{"formula": "orthorhombic SnSiO4", "sg": "Fmmm", "xc": "PBE", "remark": "doubtful", "directionally averaged hole effective mass (harmonic mean) [m_0]": 1.573}
{"formula": "rhombohedral AlGaO3", "sg": "R32", "xc": "GW (G0W0 from PBE)", "calculated Eg [eV]": 5.90, "experimental value": "AlGaO3 (alloy, R-3c): band gap = 6.45 eV (film, XPS energy-loss onset)"}
{"formula": "LiAlNi4Se8", "sg": "I-4m2", "case": "neutral Ni vacancy, 28-atom cell", "xc": "PBEsol", "electronic DOS in a window of about ±0.4 eV centered on the Fermi energy [states/eV per atom]": 0.605}
{"formula": "monoclinic Al2AsP", "sg": "Cm", "xc": "PBE0@PBE", "calculated Eg [eV]": 3.10}